DFT results

Compound  Symmetry  Method  Average volume per atom [Å³/atom]  experiment
gallium  #166  PET-MAD-S 1.6 (machine-learned potential)  21.5  Ga (Cmcm): volume 18.68 Å³/atom (257 K, diffraction)
PtCoO2  R-3m  DFT-PBEsol  10.1  -
Sn2LaNaO6  #225  SevenNet-0+D3(BJ) (machine-learned potential)  13.3  -
Zr2HfO6  I4/mmm  BLYP  11.4  -